Simulation summary

crystal; symmetry; case; functional; remark; computed smallest direct gap [eV]; expt.
CdCl2; R-3m; sheet, 3 layers; HSE06@PBE; -; 4.944; bulk CdCl2 (R-3m): band gap = 6.4 eV (single crystal, near-normal-incidence reflectance)
InSbSe3; R3m; sheet, 1 layer; HSE06; -; 1.741; bulk InSbSe3 (Pnma): band gap = 0.92 eV (optical measurement)
ordered Cd0.5Zn0.5O(11-20) surface; R3m; 6.7 Å film; PBEsol; -; 0.888; -
Cs2FI; R-3m; -; HSE06@PBE; -; 4.499; -
zinc-blende Si0.5Ge0.5(110) surface; F-43m; 6.0 Å film, hydrogen-capped; HSE06@PBE; -; 2.174; -
ScYN2(110) surface; P4/mmm; 11.7 Å film; HSE06; -; 0.991; -
rock-salt lead sulfide; -; -; PBE; -; 0.222; smallest direct gap = 0.41 eV (rocksalt, 300 K, direct)
wurtzite indium phosphide(10-10) surface; -; 3.6 Å film; HSE06@PBE; -; 2.503; InP (P63mc): band gap = 1.42 eV (nanostructure, 300 K, photoluminescence)
1T-PtSSe; -; ultrathin sheet, 3 layers; MS2; doubtful: the gap is so narrow that the bands may be crossed or inverted; 0.810; -
BN; F-43m; (110) surface, 3.8 Å film; PW91; -; 0.706; BN (hexagonal (layered), P63/mmc): smallest direct gap = 6.42 eV (film, 300 K, photocurrent excitation spectroscopy)
Ga2O3; -; (0001) film, about 9 Å thick; GLLB-SC; -; 5.418; -
magnesium silicon nitride (MgSiN2); P3m1; (11-20) face, 7.8 Å film; PBE0@PBE; -; 3.710; MgSiN2 (Pna21): smallest direct gap = 6.35 eV (film, optical transmittance)
ordered Ge0.5Si0.5O2(010) surface; Cmmm; 12.3 Å film; HSE06@PBE; -; 4.101; -
In2Te2S(010) surface; Cm; 4.3 Å film; r2SCAN+SOC; -; 2.046; -
ordered AlP0.5As0.25Sb0.25(010) surface; Cm; 4.1 Å film; HSE06; -; 2.773; -
Mg3P2; P-3m1; -; PBEsol; -; 1.765; Mg3P2 (Ia-3): band gap = 1.6 eV (approximate value)
HfSSe; C2/m; ultrathin sheet, 2 layers; PBE+D3(BJ); -; 0.732; -
yttrium orthoaluminate (YAlO3); R-3c; -; HSE06@PBE; -; 7.075; -
AlGa2AsSb2(11-20) surface; P3m1; 4.2 Å film; PBEsol; -; 1.468; -
altaite (lead telluride); -; (001) face, 12.9 Å film; HSE06; -; 1.508; bulk PbTe (rocksalt, Fm-3m): smallest direct gap = 0.32 eV (300 K, direct)
AsSbI6; R3; ultrathin sheet, 2 layers; PBEsol+D3(BJ); -; 2.006; -
BiSbI6; P312; ultrathin sheet, 2 layers; HSE06@PBE; -; 2.792; -
ordered MgS0.5Se0.5(11-20) surface; R-3m; 5.6 Å film; PBEsol; -; 0.385; -
ordered Mg0.5Cd0.25Zn0.25O; R3m; -; PBE; -; 1.354; -